r²SCAN run on Li2CdGeS2Se2 in #5 finished: crystallographic density Dx = 3.840 g/cm^3, mean NN distance = 2.350 Å, length of lattice vector a = 12.60 Å, b = 5.675 Å, cell length c = 5.666 Å, lattice parameter β (conventional cell) = 116.0 deg
HSE06 run on TlAlF4 in #123 finished: crystallographic density Dx = 5.903 g/cm^3, mean NN distance = 1.991 Å, length of lattice vector a = 3.665 Å, cell length c = 6.439 Å, ⟨dNN⟩ (Tl site, 8-fold coordination) = 2.969 Å; vs observed: density = 6.09 g/cm³ (tetragonal), a = 3.659, c = 6.438 Å (diffraction)
r²SCAN run on CaAgP in P63/mmc finished: crystallographic density Dx = 4.743 g/cm^3, mean NN distance = 2.716 Å, length of lattice vector a = 4.322 Å, cell length c = 7.745 Å, ⟨dNN⟩ (P site, 10-fold coordination) = 3.031 Å
r²SCAN run on W2Al2S7O in #44 finished: crystallographic density Dx = 4.915 g/cm^3, mean NN distance = 2.143 Å, length of lattice vector a = 6.579 Å, b = 8.348 Å, cell length c = 8.146 Å, average bond length from O to its 3 closest atoms = 2.085 Å
r²SCAN run on BaRaSe2 in #47, 3 + 3 superlattice finished: crystallographic density Dx = 5.631 g/cm^3, mean NN distance = 3.348 Å, length of lattice vector a = 4.767 Å, b = 6.754 Å, cell length c = 14.32 Å, average bond length from Ra to its 6 closest atoms = 3.400 Å
r²SCAN run on Mg2Hg2ZnS5 in #119 finished: crystallographic density Dx = 4.822 g/cm^3, mean NN distance = 2.442 Å, length of lattice vector a = 4.032 Å, cell length c = 28.61 Å, ⟨dNN⟩ (Mg site, 4-fold coordination) = 2.449 Å
r²SCAN run on Ti3NbAl4 in C2/m finished: crystallographic density Dx = 4.419 g/cm^3, mean NN distance = 2.799 Å, length of lattice vector a = 9.918 Å, b = 5.627 Å, cell length c = 4.963 Å, lattice parameter β (conventional cell) = 110.9 deg
r²SCAN run on Sc2InGaN4 in #65 finished: crystallographic density Dx = 6.053 g/cm^3, mean NN distance = 2.201 Å, length of lattice vector a = 6.336 Å, b = 9.087 Å, cell length c = 3.150 Å, ⟨dNN⟩ (Ga site, 6-fold coordination) = 2.181 Å
r²SCAN run on TaRhFe in #194 finished: crystallographic density Dx = 13.73 g/cm^3, mean NN distance = 2.511 Å, length of lattice vector a = 4.245 Å, cell length c = 5.264 Å, ⟨dNN⟩ (Fe site, 11-fold coordination) = 2.664 Å
r²SCAN+D3(BJ) run on ordered Sr1.75Ca0.25P in #160 finished: crystallographic density Dx = 2.631 g/cm^3, mean NN distance = 2.938 Å, length of lattice vector a = 8.807 Å, cell length c = 21.91 Å, average bond length from Sr to its 3 closest atoms = 2.997 Å, average bond length from Ca to its 3 closest atoms = 2.842 Å
r²SCAN run on TiNi2Pt2 in C2/m finished: crystallographic density Dx = 13.80 g/cm^3, mean NN distance = 2.599 Å, length of lattice vector a = 8.403 Å, b = 3.777 Å, cell length c = 5.947 Å, lattice parameter β (conventional cell) = 134.9 deg
HSE06 run on MgZn3Sn4As8 in #1 finished: crystallographic density Dx = 5.156 g/cm^3, mean NN distance = 2.525 Å, length of lattice vector a = 6.877 Å, b = 7.244 Å, cell length c = 8.369 Å, ⟨dNN⟩ (Sn site, 4-fold coordination) = 2.617 Å